Simulation summary

SrCaO2 (R-3m, #166) by HSE06+D4 => calculated E_g 4.95 eV
AuPdSn2 (P-3m1, #164) by AM05 => calculated E_g 0.00 eV
Be12Co (I4/mmm, #139), -1.5% biaxial strain in the (001) plane, other dimensions held by r²SCAN => calculated E_g 0.00 eV
AgIn2Au (Cmmm, #65) by GGA-PBEsol => calculated E_g 0.00 eV
SnSi2 (I-4m2, #119) by r²SCAN => calculated E_g 0.43 eV
HfMn6Sn6 (P6/mmm, #191), +1.5% biaxial strain in the (0001) plane by GGA-PBE => calculated E_g 0.00 eV
InLiO (P4/mmm, #123), -1.6% biaxial strain in the (110) plane by GGA-PBE => calculated E_g 0.00 eV
cubic KCdF3 (Pm-3m, #221) by HSE06@PBE => calculated E_g 4.95 eV
FeCoF4 (Cmmm) by vdW-DF-C09 => calculated E_g 0.00 eV
BiSbSe2Te (R3m, #160), +0.75% biaxial strain in the (0001) plane by PBE+D3(BJ) => calculated E_g 0.33 eV; vs measured: unstrained BiSbSe2Te (tetradymite solid solution, R-3m): band gap 0.3 eV (77 K, scanning tunneling spectroscopy)
In5GaAl2N8 (Cm, #8), -3.6% biaxial strain in the (001) plane, other dimensions held by HSE06@PBE => calculated E_g 1.79 eV
Zr2Se3S (Cm) by PBE+D3(BJ) => calculated E_g 0.16 eV
CaMgRb2F6 (Fm-3m, #225) by HSE06@PBE => calculated E_g 8.92 eV
SnGeO4 (Cmmm), -2% biaxial strain in the (001) plane by GW (G0W0@PBE) => calculated E_g 2.95 eV
Cu3TaSe4 (P-43m, #215) by GLLB-SC => calculated E_g 2.58 eV; vs measured: band gap 2.43 eV (powder, optical absorption)
PtPdGeSi (Pm, #6), +3% biaxial strain in the (010) plane by GGA-PBEsol => calculated E_g 0.00 eV